DFT results

formula  symmetry  functional  remark  result  measured
thallium gallium telluride  #140  rVV10  -  longitudinal sound speed c$_l$ 2.59 km s⁻¹; transverse sound speed c$_T$ 1.42 km s⁻¹; T$_D$ 147 K  Debye temperature 155 K (TlSe type)
bismuth oxyselenide  #139  DFT-PBEsol  -  static relative permittivity 142.0  static permittivity 510 (in the basal plane, oscillator fit to far-infrared reflectivity)
vaesite (nickel disulfide)  -  B3LYP  in its own antiferromagnetic order  net magnetic moment μ 0.00 Bohr magnetons per atom  -
beta-iron disilicide  -  DFT-r2SCAN  -  calculated electronic band gap 0.96 eV  band gap 0.87 eV (direct, optical absorption)
RbCu$_2$VS$_4$  #40  DFT-PBE  -  calculated electronic band gap 1.11 eV  band gap 1.45 eV (optical measurement)
spinel silver(I) tungstate  -  r2SCANh  -  calculated electronic band gap 3.03 eV  band gap 3.21 eV (powder, diffuse reflectance)
AgPd(IO$_3$)$_3$  #2  revPBE+D3  -  volume 15.6 Å³/atom  volume 15.61 Å³/atom (173 K, diffraction)
barium hydride  #62  AM05  -  volume 18.0 Å³/atom  volume 18.54 Å³/atom (diffraction)
B3 beryllium sulphide  -  DFT-PBE  -  volume 14.5 Å³/atom  -
WTe2  Pmn21  B3LYP  it relaxed far from the starting structure  formation energy per atom -0.10 eV atom⁻¹  formation enthalpy -38 kJ/mol (single crystal, 298.15 K, fluorine combustion calorimetry)
cobalt monophosphide  #62  r2SCAN+D4  -  modulus of elasticity in shear (isotropic) 122 GPa; polycrystalline elastic modulus E 305 GPa; Poisson's ratio (polycrystalline average) 0.253; second-order elastic constant C$_{11}$ 393 GPa; second-order elastic constant C$_{12}$ 131 GPa; second-order elastic constant C$_{13}$ 118 GPa  -
BaNd$_2$CuO$_5$  #127  DFT-HSE06  -  electronic dielectric constant 4.44  -